Calculated properties

According to DFT (r2SCAN), Ti10In3Sb3 in P-62m has a formation energy of -0.37 eV per atom.

According to hybrid DFT (HSE06), ZrVO4 in C2/c has a computed least direct gap of 2.72 eV and a computed band gap with spin-orbit coupling of 2.45 eV.

At the DFT (r2SCAN) level, HfTi2N3 in P-3m1 shows a bulk modulus of 277 GPa.

At the DFT (r2SCAN) level, Tm2Cr2C3 in C2/m shows a formation energy of -0.40 eV per atom.

At the DFT (r2SCAN) level, spinel manganese thiochromite in Fd-3m shows a shear modulus of 37 GPa and a Young's modulus of 97 GPa.

According to r²SCAN+rVV10, the (100) surface of RbSr2BiO5 in P21/c has a surface energy of 0.73 J/m².

According to r²SCAN+rVV10, bismuth orthoarsenate in P2_1/c has a volume of 13.3 Å³ per atom. In the lab, it shows a volume of 13.35 Å³/atom (diffraction).

At the HSE06+D3 level, Sc3Al5O12 in Ia-3d shows a computed least direct gap of 5.97 eV, a density of 3.96 g/cm³ and an energy above competing phases of 39 meV/atom.

At the r²SCAN+rVV10 level, Mg6Se5S(1 0 -1) in C2/m shows a surface energy of 0.53 J/m².

According to DFT (r2SCAN), La2Hf2O5S2 in I4/mmm has a lattice thermal conductivity along a at 300 K by the Boltzmann equation in r2SCAN of 11.90 W/(m K), a lattice thermal conductivity along b at 300 K by the Boltzmann equation in r2SCAN of 11.90 W/(m K), a lattice thermal conductivity along c at 300 K by the Boltzmann equation in r2SCAN of 4.86 W/(m K), a free path beyond which half of the heat is carried at 300 K by the Boltzmann equation in r2SCAN of 61.2 nm, a mean lattice thermal conductivity with one isotope of each element at 300 K by the Boltzmann equation in r2SCAN of 9.58 W/(m K) and a share of the heat-carrying phonons' scattering that is by four-phonon collisions at 300 K by the Boltzmann equation in r2SCAN of 5.6 %.

At the DFT (r2SCAN) level, γ-Bi2MoO6 shows a magnetic moment of 0.00 μB per atom.

At the DFT (r2SCAN) level, Ta11W5 in Pm shows a ratio of the second-greatest to the greatest of the three principal plasma energies of 0.99, a share of sunlight that a flat surface absorbs of 35 %, a transmittance of daylight through a film 10 nm thick of 25 %, a plasmonic quality −ε1/ε2 at 633 nm of 0.00, a reflectance at 633 nm of 50 % and a contrast of the reflectance between polarisations at 633 nm of 1 points.